Computed values

Calculations on tetragonal KO2 (I4/mmm) with r2SCAN+D4 yield a cell volume per atom of 16.6 Å^3/atom. Experiment gives KO2 (I4/mmm) a volume of 18.16 Å³/atom (diffraction).

Calculations on orthorhombic Sb2S3 with r2SCAN meta-GGA yield a sound velocity, longitudinal of 2.96 km s⁻¹, a shear sound velocity of 1.73 km s⁻¹ and a Debye temperature T_D of 180 K. Measurements on Sb2S3 (Pnma) find a Debye temperature of 310 K (orthorhombic).

With HSE06 hybrid DFT, we obtain for defect chalcopyrite ZnGa2S4 (on the r2SCAN structure) a calculated smallest direct gap of 3.55 eV.

With BLYP, we obtain for antifluorite K2Se a cell volume per atom of 40.4 Å^3/atom. Experimentally, it has a volume of 37.69 Å³/atom (diffraction).

With vdW-DF2, we obtain for Mn3 Sn1 (P63/mmc) an incompressibility of 82 GPa. Experiment gives it a bulk modulus of 64.5 GPa (hexagonal kagome, antiferromagnetic, single crystal, 300 K, resonant ultrasound spectroscopy).

Calculations on O2 U1 (Fm-3m) with revTPSS yield an orientation-averaged shear modulus G of 90.3 GPa, a polycrystalline Young's modulus E of 236 GPa, an isotropic Poisson ratio ν of 0.309, a c11 of 367 GPa, a c12 of 125 GPa and a c13 of 125 GPa. In experiments on it, the shear modulus is 82.2 GPa (fluorite, ceramic, 300 K, corrected to full density, sound speeds), the Young's modulus is 192.9 GPa (ceramic, 298 K, sample density 10.37 g/cm3), the Poisson's ratio is 0.319 (cubic, polycrystal, 293 K, isotropic average from single-crystal data), the C11 is 396 GPa (cubic, single crystal, 298 K) and the C12 is 121 GPa (cubic, single crystal, 298 K).

Calculations on chalcocyanite (CuSO4) with MS2 yield a lattice constant a of 8.376 Å, a lattice parameter b of 6.679 Å and a unit cell dimension c of 4.894 Å. When CuSO4 (Pnma) is measured, a = 8.396, b = 6.676, c = 4.827 Å (single crystal, 100 K, single-crystal X-ray diffraction, on the paper's own axes).

Calculations on chalcostibite CuSbS2 with PBE0 (remark: without LO-TO splitting) yield a highest-frequency Γ mode without LO–TO splitting of 352 cm⁻¹. In experiments on CuSbS2 (orthorhombic chalcostibite, Pnma), the highest zone-centre phonon is 332 cm⁻¹ (film, Raman spectroscopy).

With AM05, we obtain for Dy2O3 (Ia-3) (remark: 4f levels left out) a calculated band-gap energy of 4.07 eV. Experiment gives Dy2O3 (Ia-3) a band gap of 4.9 eV.

With revPBE+D3, we obtain for Er1 Fe1 O3 (Pnma) (remark: of the electrons alone, at long wavelengths) an index of refraction of 3.37 and a birefringence δ of 0.224.

With PBE+U, we obtain for α-Bi2Mo3O12 an ε_∞ of 5.18.

Calculations on B1 NaI with DFT-LDA yield a highest zone-center phonon frequency with LO-TO splitting of 180 cm⁻¹ and a ν_LO(Γ) of 180 cm⁻¹. As measured, it has a zone-centre LO phonon of 178 cm⁻¹ (rock salt).

Calculations on Ba1 Mn2 P2 (I4/mmm) with r2SCANh yield an incompressibility of 54 GPa.

With SCAN, we obtain for KF (Fm-3m) a ν_TO(Γ) of 199 cm⁻¹. Measurements on KF (Fm-3m) find a zone-centre TO phonon of 190 cm⁻¹ (cubic).

Calculations on chalcopyrite CuGaSe2 (I-42d) with r2SCAN+D4 yield a c33 of 99.4 GPa, a c44 of 44.5 GPa and a c66 of 45.0 GPa.

With rev-vdW-DF2, we obtain for layered LiCoO2 (R-3m) (remark: without LO-TO splitting) a highest-frequency Γ mode without LO–TO splitting of 578 cm⁻¹. In experiments on it, the highest zone-centre phonon is 595 cm⁻¹ (rhombohedral layered, Raman spectroscopy).

With AM05, we obtain for fluorite-type SrCl2 (Fm-3m) a cell volume per atom of 28.2 Å^3/atom. In the lab, it shows a volume of 28.30 Å³/atom (diffraction).

Calculations on B1 BaS (on the r2SCAN+rVV10 structure) with HISS yield a calculated smallest direct gap of 3.61 eV. Experiment gives it a smallest direct gap of 3.94 eV (NaCl structure, 2 K, at X).

Calculations on Bi12 O20 Ti1 (I23) with vdW-DF-cx yield a c33 of 130 GPa, a c44 of 26.4 GPa and a c66 of 26.4 GPa. As measured, it has a C44 of 25 GPa (295 K, piezoelectric resonance).

With revPBE, we obtain for BaTi5O11 (P21/c) a lattice constant a of 7.677 Å, a lattice parameter b of 14.344 Å, a unit cell dimension c of 10.109 Å and a crystallographic angle β of 130.30 °.

With an optimally tuned hybrid with spin-orbit coupling, we obtain for SnGeS3 (P21/c) (on the r2SCAN+rVV10 structure) a calculated smallest direct gap of 2.61 eV. Experiment gives SnGeS3 (P21/c) a band gap of 2.23 eV.

Calculations on Ba2B10O17 (P-1) (on the r2SCAN structure) with LC-ωPBE yield a calculated smallest direct gap of 13.38 eV.

With AM05, we obtain for wurtz-stannite Li2CdGeS4 a lattice constant a of 7.739 Å, a lattice parameter b of 6.880 Å and a unit cell dimension c of 6.398 Å. Experiment gives Li2CdGeS4 (Pmn21) a = 7.737, b = 6.85, c = 6.369 Å (296 K, diffraction, on the paper's own axes).

With revTPSS, we obtain for FeSi-type PtAl a lattice constant a of 4.868 Å. In the lab, it shows a = 4.866 Å (FeSi type).